Calculated properties

DFT-PBE run on HfZrO4 (hafnium zirconium oxide) (C2/m, monoclinic) (remark: doubtful: it includes the strain energy of another functional's geometry) finished: formation energy = -3.51 eV/atom
revPBE run on TaNb3 (Pm-3n) finished: atomic volume = 18.8 Å³ per atom
DFT-PBE run on V6AlSb (vanadium aluminum antimonide) (Pm-3, cubic) finished: unit cell dimension a = 4.878 Å, calculated density = 6.502 g/cm³, mean distance to the closest neighbouring atom = 2.422 Å, minimum first-shell distance around Al = 2.701 Å, maximum distance from Al to its first-shell neighbors = 2.701 Å
DFT-PBEsol run on Ni4SiGe (P-6m2) finished: atomic volume = 11.0 Å³ per atom
DFT-r2SCAN run on hP12-WB2, biaxially strained by -2.4% in the (10-10) plane finished: atomic volume = 8.8 Å³ per atom [observed: unstrained WB2 (P63/mmc): volume = 8.91 Å³/atom (diffraction)]
DFT-PBE run on SnGe7 (tin germanide) (R3, rhombohedral) finished: density of electronic states g(E) within roughly 0.2 eV on either side of the Fermi level = 0.248 states/eV per atom
CHGNet 0.3.0 (machine-learned potential) run on 2H-SiC (P63mc, hexagonal), at p = 10 GPa finished: atomic volume = 10.1 Å³ per atom [observed: SiC (P63mc) at ambient pressure: volume = 10.34 Å³/atom (diffraction)]
DFT (LDA) run on SrVS3 (P63/mmc) (remark: doubtful: it includes the strain energy of another functional's geometry) finished: formation energy = -1.57 eV/atom
DFT-PBEsol run on GeSe, sheet (remark: doubtful) finished: conduction-band effective mass = 0.12 m_0
DFT-r2SCAN run on Ga3AlAs4 (gallium aluminum arsenide) (P-4m2, tetragonal) finished: bulk modulus B = 73 GPa
SevenNet-0 (machine-learned potential) run on TiSn2S6 (titanium tin sulfide), 2D sheet finished: formation energy = -0.70 eV/atom
MACE-MPA-0 (machine-learned potential) run on MoRuSi (molybdenum ruthenium silicide) (F-43m, cubic) finished: frequency of the lowest Γ-point optical mode (negative values denote imaginary frequencies) = 250.9 cm^-1
DFT (LDA) run on PbHgSe2 (lead mercury selenide) (P4/mmm, tetragonal), at p = 1.5 GPa finished: theoretical band gap = 0.00 eV
DFT-PBEsol run on LiInSe2 (lithium indium selenide) (P-4m2, tetragonal) finished: formation energy = -0.83 eV/atom
DFT-PBEsol run on W3MoO12 (tungsten molybdenum oxide) (P4/mmm, tetragonal), under +3.38% shear between [100] and [001] finished: theoretical min. direct gap = 0.238 eV
WC run on Pb5S2Se3 (Immm, orthorhombic), at p = 0.5 GPa finished: atomic volume = 27.6 Å³ per atom
DFT-PBE run on Nb3N2 (niobium nitride) (R-3m, rhombohedral), biaxially strained by +3% in the (0001) plane finished: atomic volume = 13.0 Å³ per atom
MACE-MPA-0 (machine-learned potential) run on ScInN2 (scandium indium nitride) (R-3m, rhombohedral), biaxially strained by +2% in the (0001) plane (remark: without LO-TO splitting) finished: highest Γ-point phonon frequency = 534 cm^-1
DFT-PBE run on L12 SnPt3 finished: unit cell dimension a = 4.060 Å, calculated density = 17.46 g/cm³, mean distance to the closest neighbouring atom = 2.871 Å, minimum first-shell distance around Pt = 2.871 Å, maximum distance from Pt to its first-shell neighbors = 2.871 Å [observed: a = 3.998 Å (Cu3Au type (L1_2), from Sn-rich two-phase alloys, X-ray diffraction)]
r2SCANh run on GeSn2N4 (P21/m) finished: theoretical band gap = 1.69 eV
PBE+U run on Ca2CoReO6 (calcium cobalt rhenium oxide) (I4/m, tetragonal) (remark: doubtful) finished: net spin moment = 0.20 μ_B/atom
DFT (LDA) run on Pb3SnTi2O9 (lead tin titanium oxide) (Cm, monoclinic), +1% [010] uniaxial strain, lateral dimensions fixed finished: directionally averaged hole effective mass (harmonic mean) = 0.607 m_0, total energy per atom referenced to zero strain = 1.050 meV atom⁻¹, uniaxial stress (tension positive) = 2.699 GPa
DFT (LDA) run on Ga2AlP3 (gallium aluminum phosphide) (Imm2, orthorhombic) finished: theoretical band gap = 1.51 eV
SevenNet-0 (machine-learned potential) run on AlGaPSb (Pmm2, orthorhombic) finished: Debye temperature Θ_D from the average sound velocity = 261.0 K
DFT-PBE run on GaAlP2 (gallium aluminum phosphide) (P3m1, trigonal), [0001] axis strained uniaxially by -1.6% finished: atomic volume = 20.6 Å³ per atom
DFT-PBE run on Ba6GeN2Te (P-6m2, hexagonal), biaxially strained by -0.5% in the (0001) plane finished: atomic volume = 33.6 Å³ per atom
DFT-PBE run on La2Co3MnSi4 (lanthanum cobalt manganese silicide) (P-4m2, tetragonal) finished: unit cell dimension a = 4.020 Å, lattice constant c = 10.08 Å
PET-OMat-S+D3(BJ) (machine-learned potential) run on SiO2 (I-4m2, tetragonal), biaxially strained by -1.5% in the (100) plane finished: total energy per atom referenced to zero strain = 3.578 meV atom⁻¹, average in-plane stress (σ_xx + σ_yy)/2 (tensile > 0) = -1.770 GPa
DFT-PBEsol run on MgZn3S4 (Pm) finished: conduction-band effective mass = 0.19 m_0
DFT-PBE run on AlN (aluminum nitride), 2D sheet, uniaxial strain of +1.6% parallel to the shortest primitive vector finished: conduction band minimum below the vacuum level = 2.46 eV
DFT-PBEsol run on GeSnS2Se2, sheet, +2.4% uniaxial strain along a shortest lattice vector finished: conduction-band effective mass = 0.40 m_0
PBE+D3(BJ) run on In2GaTe4 (indium gallium telluride) (P3m1, trigonal) finished: atomic volume = 33.0 Å³ per atom